compound; space group; system; functional; remark; net moment [μB per atom]; measured
AsCrPd; Pnma; (010) facet, 7.5 Å film; DFT (LDA); -; 1.02; -
Br6GeMn2; C2/m; two-dimensional structure, 2 layers; vdW-DF-C09; -; 1.11; -
BaF8Mo2; Immm; -; WC; not the ground state; 0.55; -
Co4FeGe; -; thin (100)-oriented layer, about 15 Å thick (on the ordered crystal's own axes); DFT (LDA); -; 1.24; -
Fe3Ga; Cmcm; -; DFT-PBEsol; -; 1.61; -
CrSeBr; P3m1; -; r2SCAN+rVV10; -; 1.00; -
tetrataenite (FeNi); -; (110) facet, 5.2 Å film; mBEEF; -; 1.87; -
L12 Fe3Pt; -; (311) facet, 6.6 Å film; DFT-r2SCAN; -; 2.40; -
FeBi2F8; C2/m; (001) surface, 8.8 Å film; r2SCAN+rVV10; -; 0.36; -
CoPt2Sc; P4/mmm; -; DFT-PBEsol; -; 0.40; -
Co3Rh2; I4/mmm; (101) facet, 7.7 Å film; DFT-PBEsol; -; 1.22; -
FeN4; P-1; (110) surface, 3.6 Å film; PBEsol+SOC; -; 0.40; -
Co2Ni5Pt2; C2/m; -; DFT-PBEsol; -; 0.85; -
GeMn2Ta; Fm-3m; (110) facet, 4.2 Å film; DFT-PBEsol; -; 0.75; -
UNCl (uranium nitride chloride); P4/nmm; -; DFT-PBEsol; -; 0.67; -
Co3Zn; P-6m2; (11-20) surface, 6.3 Å film; DFT-r2SCAN; -; 1.33; -
Pd2SnTm; Fm-3m; -; DFT-HSE06; -; 0.47; -
Al2NiTb; Cmcm; -; DFT-HSE06; -; 1.58; saturation moment per atom = 1.75 μB (MgCuAl2 type, polycrystal, 2 K, in 90 kOe field, magnetization)
CoNiP2Sr; I-4m2; (100) facet, 3.8 Å film; HSEsol; -; 0.20; -
AsSU; P4/nmm; -; DFT-r2SCAN; -; 0.86; saturation moment per atom = 0.39 μB (4.2 K, spontaneous moment from easy-axis magnetisation)
Cl6Mn2Pb; P-31m; (10-11) facet, 12.4 Å film; DFT-HSE06; -; 1.11; -
As2BaO8V; C2/m; (100) facet, 4.1 Å film; HSE12s; -; 0.08; -
Fe12Ge2InZn; I4/mmm; -; DFT-r2SCAN; -; 1.87; -
KRhF6; R-3m; (11-20) surface, 7.5 Å film; DFT-PBEsol; -; 0.25; -
AuCoNa2O4; Amm2; (010) facet, 9.0 Å film; DFT-r2SCAN; not the ground state; 0.25; -
ErO8P2Sc; I-4m2; -; DFT-PBEsol; -; 0.25; -
PuNiC2; Amm2; -; vdW-DF-cx+SOC; -; 1.18; -
Al2Co3Ti; Cmmm; (010) facet, 6.1 Å film; DFT-PBEsol; -; 0.00; -
Ni4Pt5; -; thin (001)-oriented layer, about 8 Å thick ({210} on the underlying cubic axes), with Au for the outermost Ni; DFT-r2SCAN; -; 0.37; -
Au2Ge2Np; Fmmm; -; r2SCAN-L; not the ground state; 0.80; -
CrCsTe2; R-3m; (11-20) facet, 4.1 Å film; DFT-r2SCAN; -; 0.75; -
VF3 (vanadium(III) fluoride); Pnma; (001) facet, 7.8 Å film; r2SCAN+rVV10; -; 0.50; -